{"compound": "Cu2Ti3TeP6O24", "space_group": "R3", "method": "MACE-MPA-0 (machine-learned potential)", "V/N [A^3/atom]": 13.4}
{"compound": "InAu2Bi", "space_group": "P-6m2", "method": "DFT-PBEsol", "V/N [A^3/atom]": 23.6}
{"compound": "tetragonal WGeSi", "space_group": "I4mm", "method": "PET-OMat-S (machine-learned potential)", "V/N [A^3/atom]": 14.5}
{"compound": "cubic CsRbScTlCl6", "space_group": "F-43m", "method": "DFT (LDA)", "V/N [A^3/atom]": 30.6}
{"compound": "monoclinic IrPtGeSi", "space_group": "P21/m", "method": "CHGNet 0.3.0 (machine-learned potential)", "V/N [A^3/atom]": 15.9}
{"compound": "trigonal InGa3As2Sb2", "space_group": "P3m1", "method": "DFT-r2SCAN", "V/N [A^3/atom]": 27.3}
{"compound": "rhombohedral Mg2SiGeO6", "space_group": "R3", "method": "rigid-ion Morse (force field)", "V/N [A^3/atom]": 9.5}
{"compound": "tetragonal KMgAs", "space_group": "P4/nmm", "method": "DFT-PBEsol", "V/N [A^3/atom]": 26.4}
{"compound": "6R-tantalum disulfide", "method": "PBE+D3(BJ)", "V/N [A^3/atom]": 18.4, "expt.": "TaS2 (Fmm2): volume 35.06 Å³/atom (diffraction)"}
{"compound": "HfSi3O8", "space_group": "Immm", "method": "DFT-PBEsol", "V/N [A^3/atom]": 9.0}
{"compound": "rhombohedral Cd2Zn3S3Te2", "space_group": "R3m", "method": "Stillinger-Weber (force field)", "V/N [A^3/atom]": 25.0}
{"compound": "V3Sb2", "space_group": "R-3m", "method": "DFT-PBEsol", "V/N [A^3/atom]": 17.3}
{"compound": "orthorhombic Hf3Ti3Cr2N8", "space_group": "Immm", "method": "DFT-PBEsol", "V/N [A^3/atom]": 10.0}
{"compound": "SrCa", "space_group": "P4/mmm", "method": "PET-OMat-S (machine-learned potential)", "V/N [A^3/atom]": 48.2}
{"compound": "monoclinic InGaBAl3N6", "space_group": "Cm", "method": "DFT (LDA)", "V/N [A^3/atom]": 10.3}
{"compound": "rhombohedral BaSrLaRuO6", "space_group": "R3", "method": "DFT-PBEsol", "V/N [A^3/atom]": 15.0}
{"compound": "SnGe3", "space_group": "P3m1", "method": "DFT-r2SCAN", "V/N [A^3/atom]": 25.8}
{"compound": "tetragonal Li8PNH2", "space_group": "I-4", "method": "DFT-PBEsol", "V/N [A^3/atom]": 11.8}
{"compound": "2H-SnS2", "space_group": "P-3m1", "method": "r²SCAN+D3(BJ)", "V/N [A^3/atom]": 22.9}
{"compound": "ScGaO3", "space_group": "C2/m", "method": "MACE-MPA-0 (machine-learned potential)", "V/N [A^3/atom]": 12.1}
{"compound": "AgF", "space_group": "I4/mmm", "method": "PET-MAD-S 1.6 (machine-learned potential)", "V/N [A^3/atom]": 14.9, "expt.": "AgF (Fm-3m): volume 14.89 Å³/atom (diffraction)"}
{"compound": "monoclinic La2OSe2", "space_group": "P21/c", "method": "MACE-MPA-0 (machine-learned potential)", "V/N [A^3/atom]": 24.7}
{"compound": "monoclinic zirconium tetrachloride (ZrCl4)", "space_group": "P2/c", "method": "PET-MAD-S 1.6+D3(BJ) (machine-learned potential)", "V/N [A^3/atom]": 27.4, "expt.": "volume 27.82 Å³/atom (diffraction)"}
{"compound": "tetragonal Hf4N3", "space_group": "I4/mmm", "method": "r²SCAN+D3(BJ)", "V/N [A^3/atom]": 13.1}
{"compound": "orthorhombic InAl3As2Sb2", "space_group": "Pmm2", "method": "DFT-r2SCAN", "V/N [A^3/atom]": 27.4}
{"compound": "monoclinic germania (GeO2)", "space_group": "C2/m", "method": "PET-MAD-S 1.6 (machine-learned potential)", "V/N [A^3/atom]": 10.8, "expt.": "GeO2 (P42/mnm): volume 9.21 Å³/atom (diffraction)"}
{"compound": "rhombohedral Cd5S4Te", "space_group": "R3m", "method": "Stillinger-Weber (force field)", "V/N [A^3/atom]": 26.5}
{"compound": "Li3AgC2O6", "space_group": "P1", "method": "DFT-PBEsol", "V/N [A^3/atom]": 10.7}
{"compound": "cubic Cs3K", "space_group": "Fm-3m", "method": "DFT-r2SCAN", "V/N [A^3/atom]": 107.8}
{"compound": "hexagonal AgMg3", "space_group": "P63/mmc", "method": "DFT-PBEsol", "V/N [A^3/atom]": 19.5}
{"compound": "triclinic MgZn3Si4N8", "space_group": "P1", "method": "DFT-PBE", "V/N [A^3/atom]": 10.6}
{"compound": "triclinic copper metavanadate (CuV2O6)", "space_group": "P-1", "method": "MACE-MPA-0 (machine-learned potential)", "V/N [A^3/atom]": 13.5}